compound  space group  case  theory  remark  result  experiment
lacunar spinel V₄GeSe₈  -  (001) surface plane, 5.0 Å film  LDA+SOC  doubtful: it includes the strain energy of another functional's geometry  surface energy 0.49 J/m2  -
HfZrCo₂Zn  Imm2  -  r²SCAN  -  density of states within about 0.4 eV of the Fermi level 0.818 states/eV per atom; energy of mixing from Hf2Co2Zn and Zr2Co2Zn in the Immm structure 2.131 meV/atom  -
Nb₈Ge  Fmmm  -  MS-B86bl  -  density of states within about 0.2 eV of the Fermi level 0.931 states/eV per atom  -
Ti3In  Fm-3m  neutral N interstitial, 32-atom cell  HSE  doubtful  net spin moment of the cell 20.78 μB  -
Cr₂ZrS₄  C2/m  (001) surface plane, 16.2 Å film  HSE  -  computed band gap 0.00 eV  -
Mn₄CuS₈  F4̄3m  (001) surface plane, 4.6 Å film  HSE  not the ground state  density of states within about 0.2 eV of the Fermi level 0.276 states/eV per atom; spin polarisation near the Fermi level 100 %; largest spin moment on one atom 3.733 μB  -
LaAuAl₆  P4/mmm  -  DFT-LDA  doubtful: it includes the strain energy of another functional's geometry  formation energy -0.40 eV/atom  -
Y₃ScO₆  Cmc2₁  neutral Y antisite on the Sc site, 40-atom cell  r²SCAN  -  computed widest gap near the Fermi level 4.360 eV; computed gap between filled and empty levels 4.360 eV  -
Hf₃Se₂Te₄  P3m1  -  rev-vdW-DF2  doubtful  density of states within about 0.4 eV of the Fermi level 0.235 states/eV per atom  -
BaIr  R3̄m  (112̄0) surface plane, 8.7 Å film  GGA-PBEsol  -  work function 2.52 eV  -
Ga₄As₃Bi  C2  Ge atom occupying an As lattice site (site 1 of 2), 1 in 18  HSE  -  computed gap between filled and empty levels 0.000 eV  -
Hf₄Ir₄Co₄Zn₃In  P4̄3m  -  GGA-PBEsol  -  density of states within about 0.4 eV of the Fermi level 0.438 states/eV per atom; spin polarisation near the Fermi level 20.51 %; largest spin moment on one atom 0.389 μB  -
barium trisulfide  Aea2  (100) surface plane, 10.3 Å film  HSE  -  computed band gap 2.18 eV  BaS3 (P-421m): band gap 2.51 eV (nanostructure, diffuse reflectance)
CsF₂  I4/mmm  Rb atom occupying a Cs lattice site, 1 in 18  HSE  -  lattice constant a 4.188 Å; lattice constant c 17.45 Å; mean distance from the doped site to its 9 nearest neighbours 3.189 Å; change in volume per atom -0.589 %  -
Cu₂Al  I4₁/amd  -  r²SCAN  -  volume 12.4 Å³/atom  -
Ga3BP4  Amm2  neutral B interstitial, 32-atom cell  HSE  -  computed widest gap near the Fermi level 1.026 eV; computed gap between filled and empty levels 0.000 eV  -
ordered InP₀.₄As₀.₆  I4̄m2  (100) surface plane, 8.5 Å film  DFT-LDA  doubtful: it includes the strain energy of another functional's geometry  surface energy 0.68 J/m2  -
SiP2O7  P21/c  In substituting for Si, 1 in 4  HSE12s  -  computed widest gap near the Fermi level 6.930 eV; net spin moment of the cell 1 μB; largest spin moment on one atom 0.163 μB  -
Hf₂GaSi₂  C2/m  -  r²SCAN  doubtful  lattice constant b 5.798 Å  -
Fe₃RhSb₈  P2/m  neutral vacancy on the Fe sublattice (site 2 of 2), 24-atom cell, from the pure elements  OFR2  doubtful: it includes the strain energy of another functional's geometry  formation energy 1.07 eV  -
Pt₂CuS₄  P2/m  Ag atom occupying a Cu lattice site, 25% Ag  TASK  -  computed widest gap near the Fermi level 0.466 eV; computed gap between filled and empty levels 0.466 eV  -
TiTaCo3Cu  R3m  Sc substituting for Ti, 1 in 4  r²SCAN+rVV10  -  substitution energy 0.14 eV  -
lithium orthotantalate  P2/c  Zn atom occupying a Li lattice site (site 3 of 3), 1 in 12  r²SCAN  -  net spin moment of the cell 0.998 μB; largest spin moment on one atom 0.310 μB  -
GeSi₅  P2/c  -  GGA-PBEsol  -  computed widest gap near the Fermi level 0.409 eV; computed gap between filled and empty levels 0.409 eV  -